Calculated properties

1. BiK2O6Ru [Fm-3m]: BLYP net magnetic moment 0.09 μB per atom
2. Pt3SSe5 [P3m1]: r²SCAN+D3(BJ) calculated band gap 0.00 eV
3. LaBrI2 [Cmcm], -1.5% biaxial strain in the (010) plane: rVV10 lowest optical phonon at the zone centre (negative if imaginary) 48.35 cm⁻¹
4. LuNbO4 [P4/nbm]: AK13 calculated band gap 3.77 eV
5. AuCuSi2Y [I-4m2]: PET-OMAD-S (machine-learned potential) elastic constant C44 67.08 GPa, Poisson's ratio (Hill average) 0.293, longitudinal speed of sound in a polycrystal 4.942 km/s, transverse speed of sound in a polycrystal 2.672 km/s, elastic Debye temperature 348.1 K
6. IrO2Pd [R-3m]: AM05 volume 12.4 Å³ per atom
7. Br5K3Na2 [C2/m]: HSE12s calculated smallest direct gap 5.485 eV
8. AlCaPt2Sr [Imm2]: PET-MAD-S 1.6 (machine-learned potential) lowest optical phonon at the zone centre (negative if imaginary) 84.23 cm⁻¹
9. Ti2Pt2Ni2InAl [P-4m2], -0.5% uniaxial strain along [001]: SevenNet-0 (machine-learned potential) lowest optical phonon at the zone centre (negative if imaginary) -52.29 cm⁻¹
10. AsZr2 [I4/mmm]: DFT (PBEsol) formation energy -0.98 eV per atom
11. BiBr3Cl3Li2Rb [P1], +1% (100) biaxial strain: DFT (PBEsol) energy relative to the unstrained cell 0.455 meV/atom, mean in-plane stress, positive in tension 0.229 GPa
12. zinc-blende GaSb [F-43m], -1.5% biaxial strain in the (110) plane: DFT (PBEsol) (remark: doubtful: the gap is so narrow that the bands may be crossed or inverted) calculated smallest direct gap 0.089 eV [measured: unstrained GaSb (sphalerite, F-43m): band gap 0.72 eV]
13. HfMo2S8W [P-6m2]: HSE06+D3(BJ) density of states within about 0.4 eV of the Fermi level 0.080 states/eV per atom
14. Co2MnSn [Fm-3m], uniaxially strained by -3% along [110]: r²SCAN+rVV10 volume 12.9 Å³ per atom [measured: unstrained Co2MnSn (Fm-3m): volume 13.57 Å³/atom (diffraction)]
15. CSn [P4_2/mnm], uniaxially strained by +1% along [001]: HSE06 hybrid DFT (remark: doubtful: the pseudopotential, basis or grid may have caused an error) calculated smallest direct gap 2.487 eV
16. Cr2MnMo3V6 [Cmmm], uniaxially strained by -1.2% along [010]: DFT (PBEsol) density of states within about 0.4 eV of the Fermi level 0.757 states/eV per atom, energy relative to the unstrained cell 1.043 meV/atom, uniaxial stress, positive in tension -2.186 GPa
17. AlInLi2S3Se [P1], +0.8% (001) biaxial strain: HSE06 hybrid DFT (remark: without LO-TO splitting) highest zone-center phonon frequency 432 cm⁻¹
18. MoTa7 [Cmmm], -2.4% biaxial strain in (010), no Poisson relaxation: r2SCAN meta-GGA density of states within about 0.2 eV of the Fermi level 1.075 states/eV per atom, energy relative to the unstrained cell 31.06 meV/atom, mean in-plane stress, positive in tension -12.40 GPa
19. CoGaHfRu [F-43m]: MACE-MPA-0 (machine-learned potential) volume 14.6 Å³ per atom
20. Be2Se3Te2Zn3 [R3m]: vdW-DF3-opt2 (remark: doubtful: it includes the strain energy of another functional's geometry) formation energy -0.54 eV per atom
21. Ra2TeF2 [I4/mmm]: DFT (PBEsol) volume 28.0 Å³ per atom
22. rutile O2Pb, +2.4% biaxial strain in (100), no Poisson relaxation: DFT-LDA energy relative to the unstrained cell 16.51 meV/atom, mean in-plane stress, positive in tension 7.555 GPa
23. N2NbZr [C2/m]: r²SCAN-L calculated band gap 0.00 eV
24. AsCaNPt [P4/nmm]: HSE06 hybrid DFT volume 16.9 Å³ per atom